Computed values

Compound & Space group & System & Method & Remark & Result & measured \\
\hline
trigonal Te & P3121 & -0.75% biaxial strain in the (11-20) plane & PBE+D3(BJ) & - & energy relative to the unstrained structure 1.042 meV per atom; mean in-plane stress σ∥ (positive = tensile) -0.714 GPa & - \\
rock-salt LiBr & Fm-3m & - & DFT (PBEsol) & - & static dielectric constant κ 12.4 & static permittivity = 13.25 (tabulated) \\
PbSnGe2 & R3m & +1% uniaxial strain along [0001] & RPBE & - & average volume per atom 33.2 Å^3/atom & - \\
GaMn3 & Pm & +0.75% biaxial strain in the (001) plane & SevenNet-l3i5 (machine-learned potential) & doubtful & energy relative to the unstrained structure 1.109 meV per atom; mean in-plane stress σ∥ (positive = tensile) 1.918 GPa & - \\
AlLuLa2O6 & R-3 & - & DFT (PBEsol) & - & calculated band gap 4.16 eV & - \\
CrNaTeS4 & P2/m & - & DFT (PBE) & - & magnetization M 0.43 μ_B/atom & - \\
Cs2GeI6 & Fm-3m & -3.6% uniaxial strain along [110], other dimensions held & SevenNet-0 (machine-learned potential) & - & energy relative to the unstrained structure 2.426 meV per atom; σ_uniaxial (tensile > 0) -0.524 GPa & - \\
Na2Co2O3 & P21/c & - & PBE+U & - & maximum site-projected spin moment 2.580 μ_B & - \\
InScTe3 & P3m1 & - & r2SCAN+D3(BJ) & - & average volume per atom 34.7 Å^3/atom & - \\
CuSnO2 & - & two-dimensional structure & DFT-LDA & doubtful & DOS within ~0.2 eV of EF 0.279 states/eV per atom & - \\
Ti2SrSnO6 & P4mm & - & PBE+U & - & directional harmonic mean hole mass ⟨1/mh*⟩⁻¹ 0.683 m_0 & - \\
SrSc2NbO6 & R32 & - & DFT (PBE) & doubtful: it includes the strain energy of another functional's geometry & ΔHf -2.85 eV/atom & - \\
ordered In0.25Ga0.75Se0.5S0.5 & P3m1 & at 2 GPa & PBE+D4 & - & directional harmonic mean hole mass ⟨1/mh*⟩⁻¹ 0.263 m_0 & - \\
Al2PAs & Cm & - & PET-MAD-S 1.6 (machine-learned potential) & - & lowest zone-centre optic mode frequency (negative when imaginary) 83.17 1/cm & - \\
MgO & Pm-3n & - & DFT (PBE) & - & theoretical density 2.244 g/cm3; mean nearest-neighbour (NN) spacing 1.992 Å; a-axis length 5.635 Å; shortest Mg–X distance (X any atom) 1.992 Å & MgO (periclase, Fm-3m): density = 3.6 g/cm³ (specific gravity) \\
SnO2 (tin dioxide) & P6_222 & - & HSE06 hybrid DFT & - & calculated band gap 3.46 eV & SnO2 (P42/mnm): band gap = 3.6 eV (bulk) \\
MnP-type PdSi & Pnma & - & PET-OMat-S (machine-learned potential) & - & average volume per atom 15.1 Å^3/atom & volume = 14.51 Å³/atom (diffraction) \\
SnC (tin carbide) & P6_3mc & +3% biaxial strain in the (0001) plane, other dimensions held & r2SCAN meta-GGA & - & mean nearest-neighbour (NN) spacing 2.211 Å; shortest Sn–neighbor distance in the first coordination shell 2.208 Å; d_max from Sn to its first coordination shell 2.238 Å & - \\
Pb2P2S7 & C2 & +1% uniaxial strain along [001], other dimensions held & mBJ & doubtful & me* 0.76 m_0 & - \\
MnNiF4 & Cmmm & +1.5% biaxial strain in the (100) plane & DFT (PBEsol) & - & d_max from Ni to its first coordination shell 2.040 Å; out-of-plane strain ε⊥ for the (100) orientation -0.863 % & - \\
SnGeSi4 & Cm & +2.4% uniaxial strain along [100] & DFT (PBEsol) & - & DOS within ~0.4 eV of EF 0.054 states/eV per atom & - \\
CaH2 & Fm-3m & - & DFT (PBEsol) & without LO-TO splitting & highest phonon wavenumber at q = 0 (without LO–TO splitting) 938 1/cm & - \\
ordered Ge0.375Si0.625 & Amm2 & -2% biaxial strain in the (100) plane & Tersoff (force field) & - & lowest zone-centre optic mode frequency (negative when imaginary) 121.8 1/cm & - \\
Bi2Sr2O5 & P2_1/c & - & HSE06@PBE & - & calculated band gap 3.17 eV & - \\